DFT results

formula	space group	system	method	remark	result	measured
Zn3CdTe4	P-4m2, tetragonal	-	HSE12+SOC	-	lowest q = 0 optical phonon frequency ν_opt (minus sign if imaginary) 40.19 cm^-1	-
RuB2 (ruthenium diboride)	Pmmn, orthorhombic	+1% isotropic strain within the (010) plane	HSE12	-	calculated bandgap energy 0.00 eV	unstrained RuB2 (orthorhombic layered, puckered boron honeycomb, Pmmn): band gap 0 eV (metallic, no gap)
Ga2CaSe2Te2	Cccm, orthorhombic	-	r²SCAN	-	lowest q = 0 optical phonon frequency ν_opt (minus sign if imaginary) 35.23 cm^-1; direction-averaged optical dielectric constant 7.377; n∞ (orientational average) 2.716	-
AgRbSe	P6_3/mmc, hexagonal	lattice parameters set to RbAgS values	evGW@r2SCAN	-	calculated bandgap energy 1.10 eV	-
Rh7Ta	Fm-3m, cubic	-	r²SCAN	-	ρ_calc 13.27 g/cm^3; average nearest-neighbour interatomic distance 2.711 Å; unit-cell edge length a 7.669 Å; mean distance d_avg of the 12 nearest atoms from the Ta site 2.711 Å	-
Sr2RuN2	I4/mmm	-	LDA	-	B0 85 GPa	-
Ag4SrBa3Se6	Cm, monoclinic	-	r2SCAN+SOC	doubtful: it includes the strain energy of another functional's geometry	formation enthalpy -1.40 eV per atom	-
ZrSe5	Cmcm	-	PET-OMAD-S+D3(BJ) (machine-learned potential)	-	formation enthalpy -0.69 eV per atom	-
SnPb3Se2Te2	R3m, rhombohedral	-	LDA	doubtful: it includes the strain energy of another functional's geometry	formation enthalpy -0.42 eV per atom	-
Bi2Te3-type diindium tritelluride	R-3m, rhombohedral	uniaxially strained by -1.2% along [0001]	r2SCAN+D3(BJ)	-	average volume per atom 30.7 Å³/atom	unstrained In2Te3 (F-43m): volume 35.18 Å³/atom (diffraction)
CaRhP	P-6m2	-	PBEsol	-	lowest q = 0 optical phonon frequency ν_opt (minus sign if imaginary) 147.9 cm^-1	-
MgAu2Sn	Pm	-	PBEsol	-	density of states within about 0.2 eV of the Fermi energy 0.334 states/eV per atom; average Fermi velocity 8.508 10⁵ m/s; VRH shear modulus G 22.78 GPa; modulus of elasticity (Hill average) 62.84 GPa; intraband plasma frequency ωp (isotropic average) 6.757 eV; directionally averaged resistivity–mean free path product 11.44 10⁻¹⁶ Ω m²	-
Nb2Ba2O7	C2/m, monoclinic	pressure: 16 GPa	HSE06	-	calculated bandgap energy 4.15 eV	-
Ba2SrCa	Imm2	-	PET-OMAD-S (machine-learned potential)	-	average volume per atom 50.9 Å³/atom	-
rutile MoO2	P42/mnm	+3.6% shear strain between [110] and [001]	PBEsol	-	density of states within about 0.2 eV of the Fermi energy 0.553 states/eV per atom; degree of spin polarisation around EF 34.43 %; maximum local spin moment 1.203 μ_B; ΔE vs. the undeformed cell 4.505 meV per atom; shear stress component 3.538 GPa	-
PbGe2SSeTe	I4mm, tetragonal	-	GAM	-	formation enthalpy -0.17 eV per atom	-